formula  space group  system  method  result  lab value
RhNiAl2  P4/mmm  -  PBE  lattice parameter along the a axis 2.959 Å; c-axis length 5.871 Å; mass per unit volume 6.962 g/cc; average nearest-neighbor distance ⟨dNN⟩ 2.539 Å; min. Rh–1NN distance 2.591 Å; maximum first-shell Rh–neighbour separation r_max 2.591 Å  -
orthorhombic ZrTi2Zn2Sn2  Fmmm  (010)-plane biaxial strain: -3%  PBE  lattice parameter along the a axis 5.429 Å; length of lattice vector b 9.722 Å; c-axis length 9.486 Å; mass per unit volume 7.365 g/cc; average nearest-neighbor distance ⟨dNN⟩ 2.696 Å; min. Ti–1NN distance 2.714 Å  -
trigonal Sb2PCl  P3m1  under 3 GPa  PBEsol  lattice parameter along the a axis 3.720 Å; c-axis length 23.27 Å; mass per unit volume 5.536 g/cc; average nearest-neighbor distance ⟨dNN⟩ 2.762 Å; min. P–1NN distance 2.556 Å; maximum first-shell P–neighbour separation r_max 2.614 Å  -
orthorhombic ReMoS4  Pmma  under 2 GPa  PBE+D3(BJ)  lattice parameter along the a axis 11.83 Å; length of lattice vector b 3.091 Å; c-axis length 5.400 Å; mass per unit volume 6.904 g/cc; average nearest-neighbor distance ⟨dNN⟩ 2.382 Å; average of the 6 shortest interatomic distances from the Re site 2.387 Å  -
hexagonal VSn2  P6_422  +2.4% axial strain in the [0001] direction  PBEsol  lattice parameter along the a axis 5.185 Å; c-axis length 7.459 Å; mass per unit volume 8.271 g/cc; average nearest-neighbor distance ⟨dNN⟩ 2.896 Å; min. Sn–1NN distance 2.896 Å; maximum first-shell Sn–neighbour separation r_max 3.040 Å  -
monoclinic Sn7ZnO8  Cm  -2% axial strain in the [100] direction  rev-vdW-DF2  lattice parameter along the a axis 5.118 Å; length of lattice vector b 4.529 Å; c-axis length 23.44 Å; mass per unit volume 6.293 g/cc; average nearest-neighbor distance ⟨dNN⟩ 2.138 Å; min. Sn–1NN distance 2.139 Å  -
CoPdNi2Ge4  Pm  -1.2% biaxial strain in the (001) plane  PBEsol  lattice parameter along the a axis 5.352 Å; length of lattice vector b 3.370 Å; c-axis length 6.005 Å; mass per unit volume 8.789 g/cc; average nearest-neighbor distance ⟨dNN⟩ 2.343 Å; min. Ge–1NN distance 2.272 Å  -
monoclinic Au3Ag2Sn  C2/m  (001)-plane biaxial strain: -2.4%  PBEsol  lattice parameter along the a axis 8.778 Å; length of lattice vector b 4.756 Å; c-axis length 5.789 Å; mass per unit volume 14.68 g/cc; average nearest-neighbor distance ⟨dNN⟩ 2.782 Å; min. Au–1NN distance 2.778 Å  -
orthorhombic Ta2NbN3  Ima2  -  LDA  lattice parameter along the a axis 5.750 Å; length of lattice vector b 8.930 Å; c-axis length 5.158 Å; mass per unit volume 12.46 g/cc; average nearest-neighbor distance ⟨dNN⟩ 2.062 Å  -
Cr2I2ClBr3  -  two-dimensional crystal  r2SCAN  lattice parameter along the a axis 6.610 Å; length of lattice vector b 11.17 Å; average nearest-neighbor distance ⟨dNN⟩ 2.513 Å; out-of-plane distance between the outermost atoms 3.116 Å; min. Cl–1NN distance 2.375 Å; maximum first-shell Cl–neighbour separation r_max 2.375 Å  -
cubic SrTiO3  Pm-3m  at 8 GPa  PBE  lattice parameter along the a axis 3.885 Å; mass per unit volume 5.196 g/cc; average nearest-neighbor distance ⟨dNN⟩ 2.103 Å; min. O–1NN distance 1.943 Å; maximum first-shell O–neighbour separation r_max 1.943 Å; relative volume variation -4.209 %  SrTiO3 (cubic perovskite, Pm-3m) at ambient pressure: a = 3.905 Å (single crystal, XRD); SrTiO3 (isometric, Pm-3m) at ambient pressure: density 5.13 g/cm³ (single crystal)
orthorhombic TaNb3O8  Cmmm  -  PBEsol  lattice parameter along the a axis 6.959 Å; length of lattice vector b 6.967 Å; c-axis length 5.773 Å; mass per unit volume 6.973 g/cc; average nearest-neighbor distance ⟨dNN⟩ 2.012 Å; min. Nb–1NN distance 2.004 Å  -